Crystal  Space group  Case  Theory  Remark  Mean atomic volume [A^3/atom]  experiment
NaLaHf₂O₆  P4/mmm, No. 123  at 6 GPa  PBE  -  13.4  -
rock-salt chromium mononitride  -  -  r2SCAN  not the ground state  9.2  volume = 8.92 Å³/atom (diffraction)
KYS₂  R-3m, No. 166  -  TPSS  -  26.2  volume = 25.54 Å³/atom (293 K, diffraction)
RhNiCu  I4mm  +1% biaxial strain in the (001) plane  PET-OMat-S (machine-learned potential)  -  12.4  -
CoPdNi₂Si₈  Cm, No. 8  at 6 GPa  PBEsol  -  13.0  -
S₂SiO₆  P2₁/c, No. 14  -  SevenNet-l3i5 (machine-learned potential)  -  13.0  -
cubic Laves phase MgCu₂  -  at 10 GPa  SevenNet-0 (machine-learned potential)  -  13.2  MgCu2 (Fd-3m) at ambient pressure: volume = 14.42 Å³/atom (diffraction)
ordered Ta₀.₅Nb₀.₅Al₂  P2, No. 3  -  PBE  -  16.9  -
CoNi₂Si₆  P-3m1, No. 164  +1% biaxial strain in the (0001) plane  PET-OMat-S (machine-learned potential)  -  13.2  -
MgZnSe2  R-3m  -  LDA  -  19.1  -
CSi₃  R3m, No. 160  -2.4% biaxial strain in the (0001) plane  PBE  -  14.4  -
MgCdCu₂O₄  Pm, No. 6  -  r2SCAN  doubtful  12.4  -